{"compound": "GaAl2InO6", "space_group": "R3", "method": "PBEsol", "G_Hill [GPa]": 101.3, "VRH-averaged elastic modulus E [GPa]": 262.0, "second-order elastic constant C11 [GPa]": 383.2, "second-order elastic constant C12 [GPa]": 168.1, "second-order elastic constant C13 [GPa]": 118.1, "second-order elastic constant C33 [GPa]": 333.5}
{"compound": "C54 TiSi2", "space_group": "Fddd", "system": "(100) surface, 4.8 Å film", "method": "PBE", "E_surf [J/m2]": 1.94}
{"compound": "Zr2Si", "space_group": "I4/mcm", "observed": "a = 6.612 Å (tetragonal), density 5.99 g/cm³ (tetragonal, theoretical density)", "method": "PBEsol", "cell parameter a [Å]": 6.553, "unit-cell parameter c [Å]": 5.262, "ρ_calc [g/cm³]": 6.189, "mean nearest-neighbour distance [Å]": 2.743, "minimum atomic pair distance r_min [Å]": 2.631}
{"compound": "CdGeI4", "space_group": "Pm", "method": "LDA", "cell volume per atom [Å³ per atom]": 33.2}
{"compound": "WMoSe4", "space_group": "Pmmn", "system": "Bi-on-Se substitution (BiSe) (next to 2 Mo and 1 W), 12.5% Bi", "method": "r2SCAN+D3(BJ)", "cell parameter a [Å]": 3.304, "length of lattice vector b [Å]": 13.55, "unit-cell parameter c [Å]": 5.722, "doped-site bond distance d_avg, averaged over the 3 nearest neighbours [Å]": 2.884, "relative change in volume per atom [%]": 4.094}
{"compound": "InGaPAs", "space_group": "P3m1", "system": "Zn-on-Ga substitution (ZnGa) (next to 4 As), 1 in 9", "method": "MACE-MPA-0 (machine-learned potential)", "substitution energy E_sub [eV]": 0.32}
{"compound": "ZnSiN2", "space_group": "R3m", "system": "(11-20)-oriented surface, 7.7 Å film", "method": "PBEsol+D3(BJ)", "valence band maximum below the vacuum level [eV]": 5.55}
{"compound": "AgP2", "space_group": "P2_1/c", "system": "(001)-oriented surface, 7.2 Å film", "method": "PBE", "conduction band minimum below the vacuum level [eV]": 4.96}
{"compound": "Mo2S3Se", "space_group": "P2_1/m", "method": "r2SCAN+rVV10", "remark": "doubtful", "conduction-band effective mass [m_e]": 0.63}
{"compound": "LiTi2O4", "space_group": "I4_1/amd", "system": "neutral Li antisite on the Ti site (LiTi), 28-atom cell, from the pure elements", "method": "SevenNet-l3i5 (machine-learned potential)", "E_form [eV]": 0.68}
{"compound": "CsRbBa2I6", "space_group": "Pmn2_1", "method": "LDA", "remark": "doubtful: it includes the strain energy of another functional's geometry", "ΔH_mix relative to CsBaI3 (Pnma) and RbBaI3 (Pnma) [meV atom⁻¹]": 0.540}
{"compound": "InSbTe3", "space_group": "R3m", "system": "2D form, 1 layer", "method": "PBE+D3(BJ)", "remark": "doubtful", "valence band maximum below the vacuum level [eV]": 4.80}
{"compound": "SnGeS4", "space_group": "I41/a", "system": "sheet, 2 layers", "method": "rev-vdW-DF2", "conduction band minimum below the vacuum level [eV]": 4.75}
{"compound": "TaNbP2", "space_group": "Imm2", "system": "neutral Ta antisite on the Nb site (TaNb), 36-atom cell", "method": "PBEsol", "mean radial shift ⟨Δr⟩ of the defect's first neighbours (negative if inward) [Å]": 0.001, "max. displacement of host atoms [Å]": 0.004}
{"compound": "SiC", "space_group": "Pmma", "system": "(100)-oriented surface, 7.5 Å film", "method": "r2SCAN", "density of states within about 0.2 eV of the Fermi energy [states/eV per atom]": 0.250}
{"compound": "marcasite-type CrSb2", "method": "r2SCAN", "remark": "not the ground state; doubtful: it includes the strain energy of another functional's geometry", "E_form [eV per atom]": -0.05}
{"compound": "Sb2SeTe2", "space_group": "Pm", "system": "2D form, 3 layers", "method": "PBE+D3(BJ)", "remark": "doubtful", "valence band maximum below the vacuum level [eV]": 4.95}
{"compound": "Hf3SSe5", "space_group": "P3m1", "system": "neutral interstitial H (H_i), 36-atom cell, from the pure elements", "method": "PBE+D3(BJ)", "E_form [eV]": 0.80}
{"compound": "KNiFeAs2", "space_group": "I-4m2", "system": "(100)-oriented surface, 7.6 Å film", "method": "MACE-MPA-0 (machine-learned potential)", "E_surf [J/m2]": 0.69}
{"compound": "CdSiO3", "space_group": "R32", "system": "Zn-on-Cd substitution (ZnCd), 1 in 8", "observed": "undoped CdSiO3 (P21/c): band gap 5.1 eV (powder, 10 K, synchrotron UV-VUV luminescence excitation edge)", "method": "LDA+U", "calculated largest E_g near the Fermi energy [eV]": 1.630, "calculated gap between the highest occupied and lowest unoccupied levels [eV]": 1.630}
{"compound": "Re", "space_group": "P63/mmc", "system": "(10-10) surface, 9.6 Å film", "method": "PBEsol", "E_surf [J/m2]": 3.57}
{"compound": "PbSiCTe", "system": "neutral Te antisite on the Pb site (TePb) in a sheet, 36-atom cell", "method": "PBEsol", "remark": "doubtful", "work function φ [eV]": 3.47}
{"compound": "NbWTe4", "space_group": "P-6m2", "system": "neutral interstitial W (W_i), 24-atom cell", "method": "rev-vdW-DF2", "max. displacement of host atoms [Å]": 1.558}
{"compound": "wurtzite ZnS", "system": "neutral interstitial H (H_i), under -0.5% of biaxial strain in the (0001) plane, 36-atom cell, Zn-rich", "method": "PBE+D4", "remark": "doubtful: it includes the strain energy of another functional's geometry", "E_form [eV]": 2.26}
{"compound": "In4PAs2Sb", "space_group": "Pmm2", "method": "MACE-MPA-0 (machine-learned potential)", "E_form [eV per atom]": -0.20}
{"compound": "Hf4AgCu", "space_group": "C2/m", "system": "(100)-oriented surface, 5.7 Å film", "method": "PET-MAD-S 1.6 (machine-learned potential)", "E_surf [J/m2]": 2.81}
{"compound": "BP", "system": "(110) film, about 10 Å thick, with As for the outermost P", "method": "HSE06@PBE", "valence band maximum below the vacuum level [eV]": 5.60}
{"compound": "WSSe", "space_group": "P3m1", "system": "neutral Se-site vacancy (VSe) (site 4 of 4), 36-atom cell", "method": "PBE+D3(BJ)", "mean radial shift ⟨Δr⟩ of the defect's first neighbours (negative if inward) [Å]": -0.077, "max. displacement of host atoms [Å]": 0.089}
{"compound": "GeSb2Se2Te2", "space_group": "R3m", "method": "LDA (VWN)", "calculated bandgap energy [eV]": 0.39}
{"compound": "FeAl", "space_group": "Pm-3m", "system": "(110) surface, 10.1 Å film", "method": "PBEsol", "mean nearest-neighbour distance [Å]": 2.447, "distance between the top and bottom atomic planes of the slab [Å]": 8.613, "minimum atomic pair distance r_min [Å]": 2.383}
{"compound": "WMoS3Se", "space_group": "Cm", "system": "2D form, 1 layer", "method": "PBE+D3(BJ)", "mean nearest-neighbour distance [Å]": 2.423, "thickness excluding van der Waals radii [Å]": 3.300, "cell parameter a [Å]": 3.190, "length of lattice vector b [Å]": 5.516}
{"compound": "AlBN2", "space_group": "P3m1", "system": "neutral interstitial O (O_i), under -1.6% of biaxial strain in the (0001) plane, 36-atom cell, from the pure elements", "method": "PBEsol+D3", "remark": "doubtful: it includes the strain energy of another functional's geometry", "E_form [eV]": -0.38}